Al4P3As in R3m, No. 160, under uniaxial strain of +1% in the [11-20] direction by r2SCAN+D4 -> harmonic mean of the directional hole effective masses 0.400 m_e
GeSi3O8 in Cmmm, No. 65, +3% isotropic strain within the (001) plane by HSE06@PBE -> theoretical minimum direct band gap 5.576 eV
Ge2SeTe in Pmn21, No. 31 by r2SCAN+rVV10 -> volume per atom 26.2 Å³ per atom
Pb2LiZr in P4/nmm, No. 129 by DFT (PBEsol) -> volume per atom 22.0 Å³ per atom
AsP, atomically thin sheet, in-plane εxx = εyy = -0.75% by HSE06@PBE -> ionization potential 4.72 eV
TaHfVS6 in P3m1, No. 156, under uniaxial strain of +2% in the [1-100] direction by PBE+D3(BJ) -> volume per atom 19.0 Å³ per atom
W4Se7Te in P3m1, No. 156, -2.4% isotropic strain within the (0001) plane by PBE+D3(BJ) -> volume per atom 19.6 Å³ per atom
Ni2PdPtSi4 in Pm, No. 6 by DFT (PBE) -> DOS near EF (about ±0.2 eV) 0.272 states/eV per atom
Zr2SrBaO6 in Amm2, No. 38, +1% isotropic strain within the (001) plane by DFT (PBE) -> theoretical minimum direct band gap 3.432 eV
Ta2SrBa3O9 in P-3m1, No. 164 by DFT (PBEsol) -> unit-cell parameter a 5.943 Å, lattice parameter c 7.575 Å, density 7.207 g/cm^3, average distance from each atom to its closest neighbor 2.180 Å, d_min(Ba–first shell) 2.901 Å, maximum first-shell bond length around barium 2.974 Å; vs experiment: a = 5.95, c = 7.47 Å (powder)
KTlBr2 in P-3m1 by DFT (LDA) -> compression modulus 23 GPa
Zn2MgO3 in I-4m2, No. 119, +1% isotropic strain within the (100) plane by DFT (PBEsol) -> frequency of the lowest Γ-point optical mode (negative values denote imaginary frequencies) 114.5 cm⁻¹, mean high-frequency relative permittivity 4.252, isotropically averaged refractive index n(λ → ∞) 2.062